According to HSE12s, a (10-11) slab of rhombohedral HfNiSi (R-3m) (10.5 Å film) has a calculated E_gap of 0.00 eV.
According to HISS, a (001) slab of anticotunnite Mg2Si (12.0 Å film) has a calculated E_gap of 0.00 eV. Experiment gives bulk Mg2Si (antifluorite, Fm-3m) a band gap of 0.77 eV (0 K).
According to GW (G₀W₀@r2SCAN), tetragonal Ga4AsP2Bi (P-42m) has a calculated E_gap of 0.55 eV.
According to HSEsol+SOC, the (100) surface of AuAsO4 (I-4) (15.1 Å film) has a calculated E_gap of 3.36 eV.
At the HISS level, tetragonal SrPdMnGe2 (I-4m2) shows a calculated E_gap of 0.00 eV.
At the r²SCAN level, a nanosheet of tetragonal Pd5SnSe2 (I4/mmm) (2 layers) shows a calculated E_gap of 0.00 eV.
At the M06-SX level, monoclinic Ti2SnS4Te2 (Cm) shows a calculated E_gap of 0.00 eV.
According to HSE03, orthorhombic ordered Mg0.4Cd0.6S0.8Se0.2 (Imm2) has a calculated E_gap of 2.42 eV.
According to r²SCAN, the (100) surface of CdSnO3 (Pnma) (11.2 Å film) has a calculated E_gap of 1.47 eV. Experimentally, bulk CdSnO3 (Pnma) has a band gap of 3.0 eV (powder).
According to HSE06, a (110)-oriented film of K2CuO2 (about 11 Å thick (on the ordered crystal's own axes)) (remark: doubtful) has a calculated E_gap of 1.66 eV.
According to HSE06, triclinic ordered CsTiTe0.5Se1.5 (P1) has a calculated E_gap of 1.87 eV.
According to SOGGA, Zn2CdHgAs8 (C222) (remark: doubtful: the gap is so narrow that the bands may be crossed or inverted) has a calculated E_gap of 0.06 eV.
At the PBEsol level, HfZr6Ti5Fe2Se4 (Cm) shows a calculated E_gap of 0.00 eV.
According to HSE06, a (010)-oriented film of Pb3Sn2Se5 (about 9 Å thick ({100} on the underlying cubic axes), with Ge for the outermost Sn) has a calculated E_gap of 0.89 eV.
At the r²SCAN level, the (001) surface of Ti5Nb2 (C2/c) (8.0 Å film) shows a calculated E_gap of 0.00 eV.
At the HSE06 level, orthorhombic PbCdSn2S4 (Imma) shows a calculated E_gap of 0.00 eV.
At the PBEsol+SOC level, ZrMoO4 (Cmmm) shows a calculated E_gap of 0.00 eV.
According to HSE06, Mo4Rh2AlNi (P4/mmm) has a calculated E_gap of 0.00 eV.
According to r²SCAN, a (001) film of CaGaAl2 (about 11 Å thick (on the ordered crystal's own axes), with In for the outermost Al) has a calculated E_gap of 0.00 eV.
According to HSE06, the (001) surface of TaV5W6 (Immm) (6.5 Å film) has a calculated E_gap of 0.00 eV.
According to HSE06, cubic ScPtNiSn (F-43m) has a calculated E_gap of 0.00 eV.
According to HSE06, a (10-11) slab of rhombohedral Nb6Cr7 (R-3m) (12.5 Å film) has a calculated E_gap of 0.00 eV.
At the DD-RSH-CAM level, rhombohedral ordered Sn2.5Si0.5N4 (R-3m) shows a calculated E_gap of 1.89 eV.
According to HISS, the (101) surface of V8Sn (I4/mmm) (11.5 Å film) has a calculated E_gap of 0.00 eV.
According to r²SCAN, a (10-10) slab of hexagonal TiRhP (P-62m) (5.4 Å film) (remark: doubtful: so small a gap may close between the k-points) has a calculated E_gap of 0.02 eV.
At the HSE06 level, a (100) slab of monoclinic SrGeV2O8 (C2/m) (4.2 Å film) shows a calculated E_gap of 2.31 eV.
At the HSE06 level, the (010) surface of Bi2O3 (Pbcn) (10.4 Å film) shows a calculated E_gap of 3.46 eV. When bulk Bi2O3 (phase not stated) is measured, the band gap is 2.8 eV (300 K, direct).
According to PBEsol, monoclinic OsSbS (P2_1/c) has a calculated E_gap of 1.14 eV. In the lab, it shows a band gap of 1.2 eV (powder, 300 K, handbook value).
According to LAK, tetragonal LaAuAl3Ga3 (P4mm) has a calculated E_gap of 0.00 eV.
According to HISS, monoclinic KAsF6 (C2/m) has a calculated E_gap of 9.56 eV.
According to r²SCAN, SnSi4Ge4C (P1) has a calculated E_gap of 0.00 eV.
At the HISS level, a (110) slab of tetragonal Ca5Au4Ge (P4/mmm) (10.0 Å film) shows a calculated E_gap of 0.00 eV.